Relaxed structures from a DFT study of K on Al's site in AlF3 (R-3c)

They can include metastable forms and reference structures, such as a clean host or a free molecule. Learned potentials proposed many of the starting structures, and made any amorphous part.

A periodic cell (Al15F48K, charge -2), relaxed in r2SCAN with forces of up to 0.19 eV/Å left:
64
Lattice="-4.884 -8.4593 0 -9.768 0 0 -4.884 -2.8198 -8.323" pbc="T T T"
K -4.885 -2.819 -8.317
F -14.265 -9.893 -7.253
F -11.146 -8.156 -7.326
F -16.078 -8.077 -7.253
F -13.602 -7.416 -7.257
F -6.893 -5.582 -7.329
F -11.246 -3.186 -7.323
F -8.746 -7.196 -7.223
F -11.62 -5.743 -7.225
F -8.922 -3.987 -7.232
F -8.853 -9.579 -7.069
F -13.626 -4.458 -7.073
F -6.813 -2.882 -7.069
Al -14.648 -8.461 -6.252
Al -9.711 -8.412 -6.215
Al -12.189 -4.3 -6.216
Al -7.39 -4.212 -6.217
F -10.772 -9.567 -5.252
F -5.855 -4.552 -5.263
F -12.66 -2.8 -5.26
F -15.698 -9.478 -5.222
F -13.239 -8.862 -5.225
F -15.004 -7.04 -5.226
F -10.248 -7.022 -5.201
F -8.329 -5.372 -5.207
F -10.718 -4.533 -5.202
F -8.366 -8.647 -4.968
F -13.063 -5.345 -4.964
F -7.858 -2.931 -4.967
Al -14.649 -5.641 -4.164
Al -9.764 -5.642 -4.162
Al -12.205 -1.412 -4.163
Al -7.322 -1.412 -4.163
F -11.674 -8.355 -3.355
F -6.465 -5.937 -3.364
F -11.162 -2.635 -3.356
F -6.868 -8.485 -3.065
F -8.811 -6.751 -3.121
F -13.674 -6.728 -3.066
F -11.201 -5.913 -3.117
F -9.282 -4.262 -3.122
F -4.523 -4.242 -3.102
F -6.289 -2.423 -3.101
F -3.831 -1.805 -3.105
F -8.755 -1.716 -3.071
Al -12.143 -7.072 -2.106
Al -7.337 -6.984 -2.111
Al -9.815 -2.869 -2.109
Al -4.88 -2.822 -2.075
F -12.73 -8.394 -1.252
F -5.897 -6.826 -1.259
F -10.669 -1.702 -1.254
F -10.61 -7.301 -1.094
F -7.905 -5.542 -1.1
F -10.782 -4.086 -1.103
F -5.924 -3.869 -1.07
F -3.449 -3.204 -1.075
F -5.265 -1.391 -1.075
F -8.283 -8.097 -1.004
F -12.635 -5.698 -0.998
F -8.379 -3.129 -1
Al -12.206 -4.23 -0.002
Al -7.321 -4.232 -0.001
Al -4.88 -0.003 -0.002

A periodic cell (Al15F48K, atomic moments summing to 1.9 μB), relaxed in r2SCAN with forces of up to 0.10 eV/Å left:
64
Lattice="-4.884 -8.4593 0 -9.768 0 0 -4.884 -2.8198 -8.323" pbc="T T T"
K -4.888 -2.82 -8.319
F -11.135 -8.183 -7.357
F -6.881 -5.563 -7.354
F -14.266 -9.896 -7.254
F -16.079 -8.074 -7.252
F -13.597 -7.416 -7.254
F -11.267 -3.187 -7.345
F -8.747 -7.239 -7.222
F -11.655 -5.724 -7.223
F -8.887 -3.965 -7.229
F -6.756 -2.89 -7.051
F -8.887 -9.644 -7.019
F -13.663 -4.397 -7.023
Al -14.648 -8.462 -6.242
Al -9.759 -8.368 -6.2
Al -12.129 -4.285 -6.2
Al -7.404 -4.268 -6.203
F -5.872 -4.569 -5.258
F -15.69 -9.495 -5.206
F -10.777 -9.539 -5.243
F -13.232 -8.849 -5.208
F -15.022 -7.042 -5.206
F -10.293 -7.005 -5.197
F -8.321 -5.414 -5.201
F -10.683 -4.502 -5.194
F -12.633 -2.811 -5.248
F -8.354 -8.662 -5.042
F -13.079 -5.352 -5.034
F -7.845 -2.915 -5.037
Al -14.648 -5.641 -4.165
Al -9.765 -5.641 -4.162
Al -12.205 -1.413 -4.163
Al -7.322 -1.411 -4.162
F -11.686 -8.369 -3.284
F -6.451 -5.93 -3.296
F -11.172 -2.62 -3.282
F -6.895 -8.473 -3.078
F -8.847 -6.781 -3.131
F -13.657 -6.712 -3.07
F -11.21 -5.87 -3.123
F -9.238 -4.277 -3.128
F -4.507 -4.242 -3.122
F -6.297 -2.436 -3.118
F -3.838 -1.79 -3.122
F -8.75 -1.742 -3.079
Al -12.127 -7.016 -2.121
Al -7.4 -6.998 -2.129
Al -9.769 -2.913 -2.124
Al -4.88 -2.822 -2.085
F -12.78 -8.384 -1.26
F -5.861 -6.883 -1.312
F -10.636 -1.642 -1.297
F -10.641 -7.321 -1.098
F -7.872 -5.561 -1.102
F -10.78 -4.045 -1.104
F -5.929 -3.868 -1.072
F -3.448 -3.208 -1.075
F -5.262 -1.388 -1.075
F -8.259 -8.098 -0.981
F -12.648 -5.718 -0.973
F -8.39 -3.104 -0.972
Al -12.206 -4.231 -0.002
Al -7.321 -4.232 -0.002
Al -4.88 -0.003 -0.002

A periodic cell (Al15F48K, charge +2, atomic moments summing to 3.8 μB), relaxed in r2SCAN with forces of up to 0.28 eV/Å left:
64
Lattice="-4.884 -8.4593 0 -9.768 0 0 -4.884 -2.8198 -8.323" pbc="T T T"
Al -7.367 -6.981 -8.296
F -17.104 -10.171 -7.696
K -9.745 -10.677 -7.513
F -14.33 -9.894 -7.359
F -11.248 -3.323 -7.408
F -11.111 -8.238 -7.33
F -16.069 -7.996 -7.287
F -13.562 -7.471 -7.268
F -7.006 -3.068 -7.316
F -8.827 -7.408 -7.236
F -11.617 -5.795 -7.195
F -7.033 -5.601 -7.219
F -13.616 -4.356 -7.209
F -8.897 -3.88 -7.228
Al -14.676 -8.47 -6.264
Al -12.203 -4.436 -6.175
Al -7.41 -4.287 -6.069
Al -9.916 -8.163 -6.046
F -8.508 -9.001 -5.436
F -15.769 -9.564 -5.333
F -10.862 -9.495 -5.265
F -12.683 -2.924 -5.308
F -13.304 -8.898 -5.204
F -15.057 -7.069 -5.191
F -10.714 -4.453 -5.198
F -5.857 -4.542 -5.247
F -13.13 -5.449 -5.07
F -8.387 -5.382 -5.121
F -10.352 -6.896 -5.022
F -7.847 -2.908 -5
Al -12.27 -1.49 -4.267
Al -14.656 -5.678 -4.145
Al -7.39 -1.403 -4.116
Al -9.798 -5.472 -4.027
F -7.145 -8.409 -3.42
F -11.782 -8.36 -3.211
F -6.356 -5.985 -3.168
F -11.187 -2.424 -3.185
F -3.903 -1.82 -3.213
F -11.278 -5.737 -3.079
F -4.499 -4.256 -3.135
F -9.316 -4.096 -3.053
F -6.338 -2.432 -3.113
F -13.669 -6.713 -3.019
F -8.862 -6.615 -3.04
F -8.764 -1.583 -2.956
Al -7.361 -7.113 -2.208
Al -12.145 -6.959 -2.151
Al -4.905 -2.838 -2.117
Al -9.804 -2.695 -2.038
F -5.794 -7.749 -1.479
F -10.649 -7.34 -1.229
F -8.279 -8.194 -1.127
F -5.921 -3.885 -1.062
F -5.286 -1.4 -1.089
F -12.939 -8.211 -0.994
F -7.618 -5.753 -1.026
F -12.624 -5.662 -0.956
F -10.832 -3.734 -1.006
F -3.505 -3.175 -1.042
F -8.385 -3.138 -0.967
F -10.478 -1.277 -1.006
Al -9.723 -8.418 -0.159
Al -7.324 -4.269 -0.039

A periodic cell (Al15F48K, charge +4), relaxed in r2SCAN with forces of up to 0.29 eV/Å left:
64
Lattice="-4.884 -8.4593 0 -9.768 0 0 -4.884 -2.8198 -8.323" pbc="T T T"
Al -9.789 -2.935 -8.266
K -17.704 -10.02 -7.347
F -14.45 -9.931 -7.28
F -16.113 -8.048 -7.317
F -11.225 -8.047 -7.279
F -13.708 -7.431 -7.294
F -6.871 -5.569 -7.336
F -8.783 -7.498 -7.24
F -11.991 -5.633 -7.175
F -14.024 -4.262 -7.239
F -8.707 -3.944 -7.239
F -11.236 -3.372 -7.218
F -5.184 -3.209 -7.036
Al -14.688 -8.469 -6.229
Al -9.945 -8.173 -6.073
Al -7.43 -4.451 -6.101
Al -12.065 -4.363 -5.961
F -10.783 -9.562 -5.402
F -13.252 -8.904 -5.262
F -7.627 -2.893 -5.334
F -15.832 -9.482 -5.23
F -8.503 -8.783 -5.152
F -15.066 -7.089 -5.152
F -8.358 -5.581 -5.175
F -5.95 -4.688 -5.152
F -12.663 -2.864 -5.19
F -10.494 -6.882 -5.113
F -10.598 -4.428 -5.054
F -13.168 -5.338 -5.01
Al -7.296 -1.456 -4.26
Al -4.935 -5.72 -4.072
Al -9.75 -5.642 -4.075
Al -2.486 -1.384 -4.067
F -11.749 -8.412 -3.27
F -6.28 -2.454 -3.204
F -8.703 -1.875 -3.225
F -8.965 -6.89 -3.11
F -9.096 -4.352 -3.087
F -11.115 -2.412 -3.085
F -3.866 -1.819 -3.081
F -6.954 -8.466 -2.981
F -13.683 -6.844 -3.038
F -6.376 -6.08 -3.023
F -11.188 -5.764 -3.04
F -4.541 -4.328 -3.034
Al -12.121 -6.989 -2.276
Al -9.679 -2.966 -2.226
Al -7.546 -7.021 -2.104
Al -4.947 -2.862 -2.076
F -9.677 -0.644 -1.364
F -13.192 -8.823 -1.145
F -7.882 -5.595 -1.081
F -10.797 -3.803 -1.109
F -11.053 -7.583 -0.991
F -12.666 -5.716 -1.047
F -6.039 -3.832 -1.027
F -3.535 -3.215 -1.002
F -8.457 -3.031 -0.966
F -5.308 -1.439 -1.03
F -8.367 -8.087 -0.942
F -5.015 -6.568 -0.723
F -6.215 -7.327 -0.538
Al -7.437 -4.204 -0.001
Al -2.437 -4.171 -0.047

A periodic cell (Al15F48K, charge +1, atomic moments summing to 2.8 μB), relaxed in r2SCAN with forces of up to 0.14 eV/Å left:
64
Lattice="-4.884 -8.4593 0 -9.768 0 0 -4.884 -2.8198 -8.323" pbc="T T T"
Al -7.366 -6.978 -8.308
F -17.149 -10.12 -7.703
K -9.728 -10.653 -7.514
F -14.291 -9.901 -7.338
F -11.105 -8.247 -7.345
F -16.067 -8.006 -7.299
F -13.577 -7.466 -7.286
F -8.826 -7.407 -7.25
F -11.17 -3.338 -7.332
F -11.616 -5.838 -7.188
F -7.038 -5.608 -7.23
F -13.582 -4.323 -7.234
F -8.988 -3.984 -7.219
F -6.923 -3.048 -7.237
Al -14.671 -8.476 -6.275
Al -12.228 -4.435 -6.21
Al -9.91 -8.173 -6.064
Al -7.457 -4.244 -6.136
F -8.494 -8.988 -5.438
F -15.755 -9.566 -5.327
F -10.848 -9.487 -5.261
F -12.68 -2.922 -5.28
F -13.282 -8.857 -5.211
F -15.068 -7.083 -5.196
F -5.91 -4.568 -5.228
F -10.767 -4.486 -5.164
F -13.138 -5.458 -5.07
F -8.39 -5.354 -5.12
F -10.336 -6.915 -5.031
F -7.886 -2.876 -5.011
Al -12.27 -1.492 -4.273
Al -14.665 -5.673 -4.161
Al -12.271 -9.85 -4.128
Al -9.804 -5.477 -4.037
F -7.148 -8.411 -3.414
F -11.761 -8.365 -3.217
F -6.357 -5.993 -3.153
F -11.192 -2.397 -3.162
F -3.91 -1.807 -3.214
F -11.257 -5.772 -3.058
F -4.5 -4.249 -3.141
F -9.327 -4.095 -3.061
F -6.344 -2.44 -3.134
F -13.67 -6.717 -3.026
F -8.866 -6.623 -3.043
F -8.766 -1.576 -2.976
Al -7.381 -7.12 -2.194
Al -12.142 -6.979 -2.119
Al -4.913 -2.831 -2.124
Al -9.79 -2.69 -2.035
F -5.808 -7.723 -1.492
F -10.633 -7.361 -1.184
F -8.277 -8.22 -1.104
F -5.919 -3.897 -1.077
F -5.318 -1.399 -1.119
F -12.93 -8.168 -0.996
F -7.637 -5.755 -1.021
F -12.631 -5.604 -1.009
F -10.821 -3.732 -1.004
F -3.507 -3.151 -1.046
F -8.362 -3.146 -0.997
F -10.412 -1.287 -1.001
Al -9.719 -8.475 -0.092
Al -7.324 -4.267 -0.04

A periodic cell (Al15F48K, charge +3, atomic moments summing to 4.7 μB), relaxed in r2SCAN with forces of up to 0.11 eV/Å left:
64
Lattice="-4.884 -8.4593 0 -9.768 0 0 -4.884 -2.8198 -8.323" pbc="T T T"
F -6.912 -5.411 -7.462
F -11.395 -3.278 -7.488
F -10.992 -8.261 -7.439
K -4.927 -2.826 -7.437
F -14.377 -9.932 -7.341
F -16.052 -7.958 -7.341
F -13.48 -7.497 -7.326
F -8.759 -7.069 -7.194
F -11.463 -5.823 -7.216
F -9.062 -4.063 -7.233
F -8.505 -9.397 -6.865
F -13.586 -4.833 -6.93
F -7.196 -2.675 -6.855
Al -14.632 -8.462 -6.331
Al -9.759 -8.199 -6.21
Al -11.931 -4.376 -6.248
Al -7.605 -4.378 -6.233
F -15.671 -9.51 -5.275
F -10.7 -9.473 -5.29
F -13.207 -8.843 -5.267
F -15.043 -7.02 -5.311
F -6.003 -4.544 -5.344
F -12.552 -2.917 -5.318
F -13.119 -5.415 -5.164
F -8.263 -8.657 -5.113
F -10.339 -7.002 -5.108
F -8.353 -5.492 -5.14
F -10.625 -4.527 -5.117
F -7.931 -2.868 -5.101
Al -12.141 -9.729 -4.168
Al -5.044 -5.647 -4.217
Al -12.071 -1.557 -4.17
Al -9.768 -5.69 -4.029
F -6.478 -6.051 -3.274
F -4.554 -4.228 -3.28
F -3.788 -1.829 -3.253
F -11.784 -8.319 -3.186
F -13.688 -6.622 -3.203
F -11.02 -2.626 -3.239
F -6.276 -2.414 -3.247
F -6.842 -8.583 -3.093
F -8.861 -6.887 -3.069
F -9.133 -4.339 -3.061
F -8.661 -1.716 -3.103
F -11.239 -5.829 -3.046
Al -9.586 -2.893 -2.168
Al -4.868 -2.824 -2.193
Al -7.356 -7.16 -2.148
Al -12.291 -6.952 -2.123
F -13.462 -8.053 -1.216
F -5.851 -3.907 -1.153
F -3.428 -3.158 -1.167
F -5.29 -1.397 -1.195
F -10.908 -7.414 -1.068
F -5.764 -7.176 -1.136
F -7.631 -5.741 -1.07
F -10.254 -1.536 -1.119
F -8.281 -8.186 -0.979
F -12.69 -5.598 -0.987
F -10.733 -3.758 -1.044
F -8.25 -3.169 -1.003
Al -4.963 -0.048 -0.082
Al -7.192 -4.285 -0.045
Al -2.478 -4.133 -0.027

A periodic cell (Al15F48K, charge +4), relaxed in HSE06 with forces of up to 0.14 eV/Å left:
64
Lattice="-4.884 -8.4593 0 -9.768 0 0 -4.884 -2.8198 -8.323" pbc="T T T"
Al -12.312 -7.029 -8.321
Al -9.793 -2.928 -8.277
K -17.68 -10.011 -7.36
F -14.463 -9.93 -7.279
F -11.215 -8.057 -7.28
F -16.102 -8.012 -7.295
F -13.691 -7.446 -7.291
F -6.879 -5.545 -7.35
F -8.784 -7.516 -7.248
F -11.971 -5.649 -7.167
F -14.125 -4.251 -7.23
F -8.697 -3.917 -7.243
F -11.242 -3.383 -7.235
F -5.213 -3.199 -7.003
Al -14.682 -8.469 -6.225
Al -9.941 -8.165 -6.067
Al -7.434 -4.442 -6.102
Al -12.047 -4.374 -5.966
F -10.784 -9.543 -5.384
F -13.254 -8.913 -5.258
F -7.614 -2.891 -5.328
F -15.834 -9.473 -5.227
F -8.505 -8.794 -5.155
F -8.358 -5.585 -5.193
F -12.651 -2.872 -5.209
F -15.038 -7.095 -5.136
F -10.495 -6.872 -5.122
F -5.965 -4.707 -5.146
F -10.578 -4.414 -5.072
F -13.174 -5.324 -5.022
Al -7.294 -1.449 -4.251
Al -4.932 -5.72 -4.067
Al -9.743 -5.631 -4.094
Al -2.483 -1.395 -4.073
F -11.767 -8.4 -3.257
F -6.279 -2.44 -3.195
F -8.704 -1.881 -3.229
F -8.975 -6.885 -3.126
F -11.183 -5.735 -3.067
F -9.082 -4.356 -3.092
F -11.109 -2.425 -3.101
F -3.857 -1.844 -3.091
F -6.972 -8.479 -2.976
F -13.667 -6.812 -3.01
F -6.369 -6.107 -3.014
F -4.557 -4.326 -3.037
Al -12.091 -6.955 -2.279
Al -9.675 -2.975 -2.233
Al -7.57 -7.028 -2.12
Al -4.946 -2.862 -2.074
F -9.699 -0.674 -1.362
F -7.863 -5.609 -1.081
F -10.792 -3.777 -1.106
F -8.373 -0.411 -1.133
F -8.391 -8.081 -0.959
F -11.037 -7.579 -1.004
F -12.598 -5.693 -1.047
F -6.039 -3.829 -1.026
F -3.54 -3.225 -1
F -8.457 -3.046 -0.965
F -5.297 -1.44 -1.034
F -5.071 -6.598 -0.691
F -6.203 -7.353 -0.494
Al -2.427 -4.164 -0.048

A periodic cell (Al15F48K, charge -2), relaxed in HSE06 with forces of up to 0.17 eV/Å left:
64
Lattice="-4.884 -8.4593 0 -9.768 0 0 -4.884 -2.8198 -8.323" pbc="T T T"
K -4.884 -2.821 -8.318
F -14.277 -9.895 -7.25
F -11.139 -8.154 -7.333
F -16.073 -8.067 -7.251
F -13.593 -7.427 -7.253
F -6.901 -5.577 -7.334
F -11.251 -3.197 -7.335
F -8.744 -7.202 -7.228
F -11.627 -5.747 -7.226
F -8.923 -3.979 -7.23
F -8.881 -9.593 -7.077
F -13.627 -4.43 -7.077
F -6.788 -2.898 -7.075
Al -14.648 -8.462 -6.252
Al -9.708 -8.416 -6.218
Al -12.194 -4.301 -6.219
Al -7.39 -4.207 -6.219
F -10.785 -9.565 -5.268
F -5.856 -4.565 -5.269
F -12.649 -2.794 -5.27
F -15.704 -9.466 -5.222
F -13.247 -8.876 -5.226
F -14.986 -7.041 -5.226
F -10.239 -7.023 -5.204
F -8.331 -5.361 -5.205
F -10.724 -4.54 -5.205
F -8.372 -8.655 -4.961
F -13.071 -5.335 -4.962
F -7.847 -2.931 -4.96
Al -14.648 -5.641 -4.164
Al -9.765 -5.642 -4.162
Al -12.206 -1.412 -4.163
Al -7.322 -1.412 -4.162
F -11.684 -8.354 -3.361
F -6.458 -5.948 -3.366
F -11.155 -2.625 -3.363
F -6.879 -8.49 -3.056
F -13.673 -6.717 -3.059
F -8.804 -6.742 -3.12
F -11.199 -5.923 -3.12
F -9.29 -4.26 -3.121
F -4.542 -4.242 -3.101
F -6.282 -2.409 -3.101
F -3.824 -1.817 -3.104
F -8.742 -1.719 -3.057
Al -12.143 -7.075 -2.106
Al -7.334 -6.983 -2.108
Al -9.818 -2.866 -2.107
Al -4.88 -2.821 -2.075
F -5.898 -6.856 -1.254
F -12.752 -8.379 -1.248
F -10.641 -1.687 -1.248
F -10.609 -7.307 -1.096
F -7.898 -5.538 -1.099
F -10.784 -4.078 -1.097
F -5.932 -3.858 -1.073
F -3.455 -3.214 -1.074
F -5.252 -1.389 -1.076
F -8.277 -8.087 -0.991
F -12.629 -5.703 -0.992
F -8.386 -3.131 -0.993
Al -12.206 -4.231 -0.001
Al -7.321 -4.232 -0.001
Al -4.88 -0.002 -0.002

A periodic cell (Al15F48K, net moment 2 μB), relaxed in HSE06 with forces of up to 0.16 eV/Å left:
64
Lattice="-4.884 -8.4593 0 -9.768 0 0 -4.884 -2.8198 -8.323" pbc="T T T"
F -11.125 -8.178 -7.363
F -6.895 -5.557 -7.357
F -11.271 -3.199 -7.354
F -14.281 -9.897 -7.253
F -16.073 -8.061 -7.252
F -13.588 -7.429 -7.253
F -8.746 -7.252 -7.227
F -11.664 -5.727 -7.223
F -8.889 -3.958 -7.225
F -6.727 -2.903 -7.065
F -8.907 -9.661 -7.029
F -13.668 -4.369 -7.036
Al -14.647 -8.463 -6.242
Al -9.76 -8.371 -6.201
Al -12.134 -4.287 -6.203
Al -7.404 -4.26 -6.201
F -10.788 -9.539 -5.262
F -5.874 -4.583 -5.266
F -12.622 -2.806 -5.259
F -15.697 -9.482 -5.205
F -13.239 -8.862 -5.209
F -15.004 -7.043 -5.206
F -10.282 -7.005 -5.201
F -8.324 -5.404 -5.2
F -10.691 -4.511 -5.196
F -8.361 -8.676 -5.047
F -13.09 -5.341 -5.039
F -7.836 -2.915 -5.033
Al -14.648 -5.642 -4.164
Al -9.766 -5.641 -4.161
Al -12.205 -1.413 -4.162
Al -7.322 -1.41 -4.161
F -11.694 -8.368 -3.291
F -6.441 -5.942 -3.29
F -11.165 -2.607 -3.28
F -6.907 -8.478 -3.069
F -8.839 -6.773 -3.129
F -13.656 -6.701 -3.062
F -11.207 -5.881 -3.124
F -9.248 -4.277 -3.123
F -4.525 -4.241 -3.121
F -6.289 -2.422 -3.117
F -3.832 -1.801 -3.123
F -8.74 -1.742 -3.063
Al -12.128 -7.026 -2.122
Al -7.395 -6.997 -2.125
Al -9.77 -2.909 -2.124
Al -4.881 -2.82 -2.085
F -5.856 -6.911 -1.299
F -10.617 -1.622 -1.289
F -12.809 -8.371 -1.247
F -10.639 -7.328 -1.101
F -7.863 -5.559 -1.102
F -10.781 -4.032 -1.098
F -5.938 -3.856 -1.073
F -3.455 -3.221 -1.074
F -5.247 -1.387 -1.074
F -8.254 -8.085 -0.97
F -12.634 -5.724 -0.969
F -8.401 -3.109 -0.965
K -4.885 -8.456 0.001
Al -12.206 -4.231 -0.002
Al -7.322 -4.232 -0.002
Al -4.88 -0.003 -0.002

A periodic cell (Al15F48K, charge +2, net moment 2 μB), relaxed in HSE06 with forces of up to 0.18 eV/Å left:
64
Lattice="-4.884 -8.4593 0 -9.768 0 0 -4.884 -2.8198 -8.323" pbc="T T T"
Al -7.36 -6.985 -8.302
F -17.139 -10.265 -7.698
K -9.821 -10.712 -7.47
F -14.315 -9.892 -7.372
F -11.074 -8.237 -7.35
F -11.183 -3.288 -7.379
F -16.058 -8 -7.305
F -13.561 -7.486 -7.285
F -7.112 -3.132 -7.347
F -8.802 -7.386 -7.214
F -11.634 -5.822 -7.199
F -7.012 -5.608 -7.194
F -13.591 -4.305 -7.2
F -8.841 -3.886 -7.24
Al -14.673 -8.47 -6.274
Al -12.251 -4.458 -6.186
Al -9.906 -8.151 -6.053
Al -7.364 -4.346 -6.007
F -8.518 -9.022 -5.454
F -15.767 -9.551 -5.34
F -10.866 -9.477 -5.272
F -12.658 -2.935 -5.266
F -13.299 -8.915 -5.221
F -15.032 -7.072 -5.197
F -5.814 -4.555 -5.24
F -10.724 -4.487 -5.224
F -8.387 -5.391 -5.099
F -10.355 -6.913 -5.006
F -13.104 -5.477 -5.02
F -7.779 -2.918 -5.023
Al -12.266 -1.49 -4.273
Al -12.261 -9.84 -4.114
Al -14.63 -5.695 -4.127
Al -9.833 -5.47 -4.028
F -7.168 -8.391 -3.443
F -11.8 -8.335 -3.214
F -6.363 -5.991 -3.195
F -11.178 -2.386 -3.174
F -3.889 -1.819 -3.197
F -11.297 -5.717 -3.065
F -4.501 -4.26 -3.12
F -9.335 -4.083 -3.086
F -6.321 -2.398 -3.115
F -13.704 -6.738 -2.982
F -8.883 -6.596 -3.027
F -8.753 -1.595 -2.977
Al -7.368 -7.103 -2.226
Al -12.165 -6.936 -2.143
Al -4.897 -2.83 -2.113
Al -9.8 -2.693 -2.047
F -5.814 -7.78 -1.477
F -10.666 -7.313 -1.233
F -8.292 -8.18 -1.135
F -5.936 -3.866 -1.085
F -5.281 -1.386 -1.078
F -12.951 -8.195 -0.977
F -7.59 -5.757 -1.031
F -12.643 -5.639 -0.966
F -10.842 -3.712 -1.013
F -8.397 -3.155 -0.987
F -3.514 -3.165 -1.016
F -10.466 -1.233 -1.022
Al -9.747 -8.386 -0.183
Al -7.325 -4.262 -0.048

A periodic cell (Al15F48K, charge +1, net moment 3 μB), relaxed in HSE06 with forces of up to 0.19 eV/Å left:
64
Lattice="-4.884 -8.4593 0 -9.768 0 0 -4.884 -2.8198 -8.323" pbc="T T T"
Al -7.356 -6.98 -8.311
F -17.115 -10.252 -7.712
K -9.744 -10.624 -7.512
F -11.236 -3.272 -7.362
F -14.288 -9.911 -7.336
F -11.099 -8.217 -7.332
F -16.052 -8.004 -7.308
F -13.576 -7.481 -7.29
F -8.808 -7.438 -7.248
F -11.647 -5.816 -7.194
F -7.05 -5.609 -7.245
F -13.601 -4.29 -7.214
F -9.016 -4.004 -7.21
F -6.88 -3.024 -7.209
Al -14.673 -8.482 -6.276
Al -12.275 -4.449 -6.187
Al -7.466 -4.213 -6.178
Al -9.906 -8.163 -6.057
F -8.506 -9.008 -5.443
F -15.768 -9.562 -5.333
F -10.859 -9.461 -5.255
F -12.684 -2.927 -5.259
F -13.295 -8.864 -5.207
F -15.056 -7.095 -5.19
F -5.928 -4.597 -5.226
F -10.782 -4.49 -5.186
F -8.382 -5.326 -5.124
F -10.313 -6.901 -5.028
F -13.152 -5.465 -5.049
F -7.891 -2.868 -5
Al -12.273 -1.493 -4.27
Al -4.918 -5.676 -4.16
Al -12.276 -9.85 -4.133
Al -9.782 -5.454 -4.053
F -7.171 -8.406 -3.432
F -11.781 -8.355 -3.215
F -11.186 -2.386 -3.171
F -3.901 -1.816 -3.203
F -6.347 -6.019 -3.145
F -11.229 -5.76 -3.062
F -4.531 -4.249 -3.143
F -9.334 -4.073 -3.071
F -6.34 -2.417 -3.131
F -13.655 -6.699 -3.005
F -8.844 -6.592 -3.036
F -8.761 -1.573 -2.963
Al -7.362 -7.13 -2.193
Al -12.11 -6.961 -2.133
Al -4.918 -2.832 -2.123
Al -9.799 -2.679 -2.041
F -5.78 -7.804 -1.514
F -10.613 -7.385 -1.193
F -8.247 -8.224 -1.104
F -5.946 -3.879 -1.084
F -3.523 -3.191 -1.053
F -5.296 -1.402 -1.107
F -12.93 -8.181 -0.992
F -7.597 -5.771 -1.007
F -12.591 -5.634 -0.989
F -10.833 -3.712 -1.021
F -8.39 -3.153 -0.987
F -10.455 -1.239 -1.022
Al -4.776 -0.034 -0.085
Al -7.331 -4.263 -0.039

A periodic cell (Al15F48K, charge +3, net moment 5 μB), relaxed in HSE06 with forces of up to 0.16 eV/Å left:
64
Lattice="-4.884 -8.4593 0 -9.768 0 0 -4.884 -2.8198 -8.323" pbc="T T T"
F -10.997 -8.269 -7.458
F -11.391 -3.298 -7.497
F -16.051 -7.928 -7.353
F -13.483 -7.505 -7.352
F -6.957 -5.429 -7.434
K -4.901 -2.835 -7.411
F -14.402 -9.925 -7.34
F -8.798 -7.066 -7.204
F -11.465 -5.833 -7.234
F -9.061 -4.047 -7.22
F -13.579 -4.847 -6.915
F -8.512 -9.381 -6.835
F -7.183 -2.68 -6.83
Al -14.635 -8.447 -6.346
Al -9.788 -8.187 -6.213
Al -11.897 -4.391 -6.246
Al -7.622 -4.386 -6.208
F -15.691 -9.466 -5.282
F -10.719 -9.467 -5.302
F -13.215 -8.859 -5.283
F -15.004 -7.006 -5.32
F -6.01 -4.555 -5.34
F -12.521 -2.914 -5.331
F -13.091 -5.392 -5.183
F -8.289 -8.635 -5.116
F -10.358 -7.006 -5.091
F -8.345 -5.517 -5.123
F -10.605 -4.545 -5.107
F -7.928 -2.881 -5.105
Al -12.149 -9.709 -4.169
Al -5.034 -5.641 -4.216
Al -12.061 -1.553 -4.173
Al -9.754 -5.716 -4.008
F -6.436 -6.078 -3.259
F -4.562 -4.206 -3.305
F -10.992 -2.626 -3.267
F -6.277 -2.385 -3.253
F -3.779 -1.839 -3.273
F -11.817 -8.304 -3.181
F -13.654 -6.568 -3.21
F -6.845 -8.604 -3.073
F -8.832 -6.901 -3.06
F -9.119 -4.35 -3.056
F -8.668 -1.694 -3.099
F -11.206 -5.825 -3.007
Al -9.563 -2.9 -2.203
Al -4.865 -2.814 -2.207
Al -7.318 -7.16 -2.123
Al -12.298 -6.931 -2.111
F -13.569 -8.046 -1.288
F -5.861 -3.89 -1.178
F -3.43 -3.168 -1.182
F -5.25 -1.386 -1.205
F -10.938 -7.438 -1.058
F -5.658 -7.29 -1.144
F -7.629 -5.723 -1.099
F -12.69 -5.595 -0.97
F -10.727 -3.681 -1.024
F -8.253 -3.142 -1.014
F -10.407 -1.67 -1.042
F -8.254 -8.166 -0.944
Al -7.199 -4.298 -0.076
Al -4.957 -0.037 -0.086
Al -2.513 -4.131 -0.015
